rhombohedral Ni4 Sn1 (R$\bar{3}$m) | PET-OMat-S (machine-learned potential) | volume: 13 Å³ per atom
trigonal As1 C1 Co2 Cr4 (P$\bar{3}$m1) | PET-OMat-S (machine-learned potential) | volume: 11 Å³ per atom
monoclinic As2 Nb3 P2 Ta1 (Cm), +1.5% biaxial strain in the (001) plane | DFT-r2SCAN | volume: 17 Å³ per atom
orthorhombic La1 Zn2 (Imma), -1.5% biaxial strain in the (010) plane | DFT-PBEsol | volume: 21 Å³ per atom; vs measured: unstrained La1 Zn2 (Imma): volume 23.00 Å³/atom (diffraction)
L10 CoPt (P4/mmm), spins parallel | AM05 | volume: 13 Å³ per atom; vs measured: CoPt (P4/mmm): volume 13.34 Å³/atom (diffraction)
triclinic Cu2 Mo2 O7 (P$\bar{1}$) | SevenNet-0 (machine-learned potential) | volume: 13 Å³ per atom
trigonal Mn$_{3}$Si$_{2}$Te$_{6}$ (manganese silicon telluride) (P$\bar{3}$1c), at 6 GPa | DFT-PBEsol (remark: not the ground state) | volume: 21 Å³ per atom
trigonal Al2 Mg1 O6 Sn1 (P$\bar{3}$m1), at 6 GPa | r2SCAN+D3(BJ) | volume: 10 Å³ per atom
rhombohedral As1 K1 Li1 Tl1 (R3m) | DFT-PBEsol | volume: 28 Å³ per atom
orthorhombic Al1 Ga1 Sb5 Tl3 (Imm2), +1.6% biaxial strain in the (010) plane | DFT-PBEsol | volume: 34 Å³ per atom
orthorhombic Cu2 Hg1 Sn1 Te4 (Aem2) | DFT-HSE06 | volume: 30 Å³ per atom
cubic PbHfO3 (Pm-3m) | DFT-r2SCAN | volume: 14 Å³ per atom; vs measured: PbHfO3 (Pbam): volume 14.12 Å³/atom (diffraction)
trigonal Se1 Te1 Ti1 (P3m1) | r2SCAN+rVV10 | volume: 25 Å³ per atom
B1 indium mononitride, at 1 GPa | DFT-r2SCAN | volume: 13 Å³ per atom; vs measured: InN (P63mc) at ambient pressure: volume 15.39 Å³/atom (diffraction)
Cu2ZnGeS3Te (P1), P1 order with 42% unlike pairs | DFT-PBEsol | volume: 20 Å³ per atom
tetragonal Cu2 Mg1 Te4 Ti1 (I$\bar{4}$) | MACE-MPA-0 (machine-learned potential) | volume: 30 Å³ per atom
monoclinic Hg1 Mg2 Te4 Zn1 (Cm) | DFT-PBEsol | volume: 32 Å³ per atom
RuGa (Immm) | r2SCAN+SOC | volume: 14 Å³ per atom; vs measured: RuGa (Pm-3m): volume 13.64 Å³/atom (diffraction)
monoclinic Nb2 O12 Y5 (C2/m), -1% biaxial strain in the (001) plane | DFT-r2SCAN | volume: 13 Å³ per atom
monoclinic Co2 Fe3 Ni7 (C2), -1% biaxial strain in the (001) plane | DFT-PBEsol | volume: 10 Å³ per atom
orthorhombic Al1 In3 N1 P3 (Amm2) | DFT (LDA) | volume: 21 Å³ per atom
R-niobia (C2/m) | DFT-r2SCAN | volume: 14 Å³ per atom; vs measured: volume 14.64 Å³/atom (diffraction)
cubic Co1 Ir1 Mn1 Sn1 (F$\bar{4}$3m) | MACE-MPA-0 (machine-learned potential) | volume: 15 Å³ per atom
tetragonal Cu1 Ge1 Zr1 (P4/nmm) | MS2 | volume: 16 Å³ per atom